Calculations on ScAlN$_2$(110) [Pmc2$_1$] [wurtzite (10-10)]/LaSF(001) [P4/nmm] with r2SCAN+rVV10 yield a work of separation of 0.979 J/m², a shortest distance across of 2.42 Å and an interface dipole of -1.45 eV. Calculations on NbSn$_2$ [Fddd, orthorhombic] (partner: MgO(001), face: (0 1 3)) with r2SCAN+rVV10 yield a work of adhesion to MgO(001) by r2SCAN+rVV10 of 0.51 J/m². Calculations on LaS(100) [Fm$\bar{3}$m]/Lu$_2$O$_3$(110) [Ia$\bar{3}$] with r2SCAN+rVV10 (remark: this method failed a lab check: work of separation) yield a work of separation of 0.960 J/m². With HSE06 + SOC, we obtain for MgS/InP on In0.75Ga0.25P(110) a hole barrier from the first layer into the second of -2.08 eV, a computed first layer's gap of 4.26 eV and a computed second layer's gap of 1.43 eV. With r2SCAN+rVV10, we obtain for ZrB$_{12}$(100) [Fm$\bar{3}$m]/Cs$_2$Se$_3$(010) [Cmc2$_1$] (remark: this method failed a lab check: work of separation) a work of separation of 0.743 J/m². With r2SCAN+rVV10, we obtain for Ru$_2$B$_3$(10$\bar{1}$2) [P6$_3$/mmc]/Rb$_2$HgO$_2$(110) [I4/mmm] (remark: this method failed a lab check: work of separation) a work of separation of 1.59 J/m². With r2SCAN+rVV10, we obtain for Pd$_3$Te$_2$(010) [Cmcm]/BAs(110) [F$\bar{4}$3m] (remark: this method failed a lab check: work of separation) a work of separation of 1.40 J/m². With r2SCAN+rVV10, we obtain for Ba$_2$HfTiO$_6$ [P4mm, tetragonal] a work of adhesion to Ag(111) by r2SCAN+rVV10 of 0.84 J/m² and a wetting ratio with Ag(111) by r2SCAN+rVV10 of 0.36. Calculations on a film of Ru(0001) on ilmenite-type MgTiO$_3$(0001) with r2SCAN+rVV10 (remark: this method failed a lab check: a work of adhesion's change between two substrates) yield a work of separation of 1.03 J/m², a work of adhesion (at most twice the metal's surface energy) of 1.03 J/m² and a contact angle of 133 degrees. With r2SCAN+rVV10, we obtain for F-43m NbFeSb(100) on Pbcn Rh2S3(100) a work of separation of 2.77 J/m², a shortest distance across of 2.27 Å and an interface dipole of -1.30 eV. With r2SCAN+rVV10, we obtain for Cu(100) [Fm$\bar{3}$m]/SrTe(100) [Fm$\bar{3}$m], lattice match 2 a shortest distance across of 2.68 Å and an interface dipole of 1.53 eV. With r2SCAN+rVV10, we obtain for a film of Bi(0001) on anti-CdI2-type Ta$_2$C(01$\bar{1}$2) a work of separation of 2.05 J/m², a work of adhesion (at most twice the metal's surface energy) of 0.622 J/m², a contact angle of 0 degrees and a spacing of 1.58 Å. With r2SCAN, we obtain for VZn$_2$ [I4/mmm, tetragonal] a largest atomic moment of 1.63 μB, a magnetisation of 0.00 T, a size of the spin polarisation at Fermi level of 0.00 % and a lead of parallel spins over the best other order of -145 meV per magnetic atom. Calculations on KOs$_2$O$_6$ [P$\bar{1}$, triclinic] with r2SCAN yield a computed band gap of 0.00 eV. In the lab, KOs2O6 (Fd-3m) shows a band gap of 0 eV (a metal, no gap). Calculations on P4/mmm PdHg(110) on P4mm PbTiO3(100) with r2SCAN+rVV10 yield a shortest distance across of 2.28 Å and an interface dipole of 0.935 eV. Calculations on Y5Pb3 [P63/mcm] with r2SCAN (remark: the magnetic order is undecided) yield a net magnetic moment of 0.05 μB per atom. With r2SCAN, we obtain for PdSi on Si(001) an interface energy of 1.03 J/m². Calculations on Sb/AlGaAs$_2$(110) with r2SCAN yield an interface energy of 0.665 J/m². Calculations on Mo0.25W0.75S2 on PtTe2 with r2SCAN+rVV10 with HSE06 band edges yield an electron barrier from the lower sheet into the upper of 0.0667 eV. With r2SCAN+rVV10 with HSE06 band edges, we obtain for AuSn(0001) [P6$_3$/mmc] on a GdNbO$_4$(010) [C2/c] substrate (remark: this method failed a lab check: a barrier's change between two metals on one substrate; 4f levels left out) an electron barrier of 1.07 eV and a hole barrier of 4.12 eV. Calculations on ScRh$_3$(100) [Pm$\bar{3}$m]/TiAl$_3$(001) [I4/mmm] with r2SCAN+rVV10 yield a work of separation of 6.27 J/m², a shortest distance across of 2.58 Å and a contact potential of 0.600 eV. With r2SCAN+rVV10, we obtain for PtSe$_2$(0001) [P$\bar{3}$m1]/Sb$_2$Te$_2$Se(0001) [R$\bar{3}$m] a shortest distance across of 3.48 Å and an interface dipole of 0.264 eV. With r2SCAN, we obtain for WC-type NbN [P-6m2] a shear modulus of 225 GPa and a Young's modulus of 551 GPa. In experiments on NbN (phase not stated), the shear modulus is 156 GPa (isotropic average). In experiments on NbN (ε, hexagonal, P63/mmc), the Young's modulus is 480 GPa. Calculations on a film of Sb(0001) on wolframite-type InTaO$_4$(010) with r2SCAN+rVV10 (remark: this method failed a lab check: a work of adhesion's change between two substrates) yield a work of separation of 0.490 J/m², a work of adhesion (at most twice the metal's surface energy) of 0.490 J/m² and a contact angle of 51.0 degrees.